First-principles data

With SG4, we obtain for RbGeF2Cl (P21/m) (remark: doubtful: it includes the strain energy of another functional's geometry) a ΔE$_{f}$ of -2.02 eV atom⁻¹.

With DFT (LDA), we obtain for Pb$_\text{Sn}$ in CoSnTi (Pnma, no. 62) (substituted fraction x = 1/8) a mean density of states in a window of roughly ±0.4 eV centred on E$_{F}$ of 0.601 states/eV per atom.

Calculations on the BaCu$_{2}$Rh(11$\bar{2}$0) surface (R3m, no. 160) (8.6 Å thick film) with DFT-PBEsol yield a γ$_{surf}$ of 1.07 J/m^2.

Calculations on NNb (Pm$\bar{3}$m, no. 221) with SOGGA yield a V/N of 12.4 Å³ per atom. In the lab, NNb (Fm-3m) shows a volume of 10.50 Å³/atom (diffraction).

Calculations on the AuSbSnTe$_{3}$(010) surface (P2$_{1}$/m, no. 11) (4.3 Å thick film) with DFT-PBEsol yield a VBM depth below vacuum of 4.82 eV.

Calculations on the BaCd$_{2}$(110) surface (Imma, no. 74) (11.0 Å thick film) with DFT-PBEsol yield a work function Φ of 2.97 eV.

With HISS, we obtain for Ti substituting for Ta (site 1 of 4) in Ta8Nb2C5 (P-1) (1 in 16) a mean density of states in a window of roughly ±0.4 eV centred on E$_{F}$ of 0.181 states/eV per atom.

Calculations on Ho$_{2}$O$_{2}$Sb (I4/mmm, no. 139) with MACE-MPA-0 (machine-learned potential) yield a V/N of 19.2 Å³ per atom.